Computed values

zircon-type GeO4Th
functional: r2SCAN
volume: 14 Å³ per atom
lab value: volume = 14.24 Å³/atom (diffraction)

GaGe24Pt11 (space group P2/m)
functional: r2SCAN
volume: 18 Å³ per atom

ilmenite CdO3Sn (space group R-3)
functional: r2SCAN+rVV10
volume: 13 Å³ per atom

ReTa2Tc (space group Fm-3m)
functional: r2SCAN
volume: 16 Å³ per atom

AlCdSbTe (space group Pmn2_1)
functional: r2SCAN+rVV10
volume: 32 Å³ per atom

SbTi8 (space group R-3)
functional: r2SCAN
volume: 18 Å³ per atom

BaCa18O27Sr8 (space group R-3m)
functional: r2SCAN
volume: 15 Å³ per atom

ordered Sr0.5Ca0.5O2 (space group C2/m)
functional: r2SCAN+rVV10
volume: 13 Å³ per atom

MgSb2Sn2 (space group Cmc2_1)
functional: r2SCAN+rVV10
volume: 28 Å³ per atom

double perovskite Ca2InO6Os
functional: r2SCAN
volume: 12 Å³ per atom

PSe2Tb3 (space group Immm)
functional: r2SCAN
volume: 24 Å³ per atom

AgCl6Cs2Sc (space group Fm-3m)
functional: r2SCAN+rVV10
volume: 28 Å³ per atom

ordered SnTe0.25S0.75 (space group Pmn2_1)
functional: r2SCAN+rVV10
volume: 28 Å³ per atom

AsCuGeSe (space group Pca2_1)
functional: r2SCAN
volume: 22 Å³ per atom

Hf5O36SbSr24 (space group P-3)
functional: r2SCAN0
volume: 16 Å³ per atom

AlCoSi (space group P2_1/m)
functional: r2SCAN
volume: 13 Å³ per atom

Al2Au2Th (space group P4/nmm)
functional: r2SCAN
volume: 20 Å³ per atom

ordered Zr0.5Ti1.5As (space group I4mm)
functional: r2SCAN
volume: 17 Å³ per atom

Tl6TeO6 (space group R-3)
functional: r2SCAN
volume: 19 Å³ per atom
lab value: volume = 19.02 Å³/atom (diffraction)

double perovskite MnMoO6Sr2 (space group P2_1/c)
functional: r2SCAN+U
volume: 13 Å³ per atom
lab value: volume = 12.81 Å³/atom (diffraction)

Cr4LaN4 (space group I4/m)
functional: r2SCAN+rVV10
volume: 11 Å³ per atom

Er2MgSe4 (space group Pnma)
functional: r2SCAN+rVV10
volume: 27 Å³ per atom

KLiSe (space group P4/nmm)
functional: r2SCAN
volume: 24 Å³ per atom
lab value: volume = 24.62 Å³/atom (diffraction)

Sc2Mg3Ru (space group P4/mmm)
functional: r2SCAN+rVV10
volume: 21 Å³ per atom